DFT results

LAK predicts that MoSi2-type AlAu₂ has a density of states within about 0.2 eV of the Fermi level of 0.217 states/eV per atom and a mean Fermi velocity of 12.59 10⁵ m/s.
PBE+D3(BJ) gives PtHfSe₄ in P2/m, monoclinic (-1.2% (100) biaxial strain) a longest distance from Pt to its first shell of neighbours of 2.583 Å and a strain normal to the (100) plane of 1.052 %.
GGA-PBE predicts that rutile titanium(IV) oxide has an energy relative to the Pnma structure of 24.33 meV/atom.
PBE+D3 predicts that CsCl-type HgLi in Pm-3m, cubic has a bulk modulus of 34 GPa.
GGA-PBE gives NbRuBa₂O₆ in P4/mmm, tetragonal a lattice constant a of 4.099 Å, a lattice constant c of 8.095 Å, a density of 6.895 g/cm³, a mean distance to the nearest neighbour of 2.173 Å, a shortest distance from O to its first shell of neighbours of 1.971 Å and a longest distance from O to its first shell of neighbours of 2.077 Å.
r²SCAN gives ordered PbGe₀.₅Si₂.₅ in Cm, monoclinic (remark: doubtful) a density of states within about 0.2 eV of the Fermi level of 0.066 states/eV per atom.
r2SCAN+rVV10 predicts that Hf3Nb2Se8Te2 in P3m1 (remark: doubtful: it includes the strain energy of another functional's geometry) has a formation energy of -1.14 eV per atom.
CHGNet 0.3.0 (machine-learned potential) predicts that AlTlH₄ in I4/mcm, tetragonal (+3% (001) biaxial strain) has a volume of 12.2 Å³ per atom.
PET-OMAD-S+D3(BJ) (machine-learned potential) gives cubic perovskite cesium cadmium trichloride (+3% (001) biaxial strain) a volume of 28.5 Å³ per atom. In the lab, unstrained CsCdCl3 (Pm-3m) shows a volume of 28.12 Å³/atom (diffraction).
SCAN gives tetragonal hafnium(IV) oxide (-1% (001) biaxial strain) a volume of 10.7 Å³ per atom. Measurements on unstrained HfO2 (P21/c) find a volume of 11.53 Å³/atom (diffraction).
GW (G₀W₀@PBE) gives AlGaIn₂N₄ in P3m1, trigonal a calculated smallest direct gap of 1.110 eV.
B3LYP predicts that rocksalt yttrium(III) nitride in Fm-3m, cubic has a calculated smallest direct gap of 2.062 eV. In the lab, it shows a smallest direct gap of 1.45 eV (powder, optical absorption edge).
GGA-PBEsol gives SnSi7C5Ge3 in Pm a volume of 13.6 Å³ per atom.
GGA-PBE predicts that a 2D form of In₂BiSbTe₆ (uniaxial strain of -2% parallel to the shortest primitive vector) (remark: doubtful) has an electron affinity of 4.93 eV.
LDA+U predicts that disodium hexafluorotitanate in P-3m1, trigonal has a volume of 11.5 Å³ per atom.
GGA-PBE gives SnTiSr₂O₆ in P4/mmm, tetragonal a shear modulus (Hill average) of 95.74 GPa, a Young's modulus (Hill average) of 238.2 GPa, an elastic constant C11 of 288.5 GPa, an elastic constant C12 of 86.50 GPa and an elastic constant C13 of 87.38 GPa.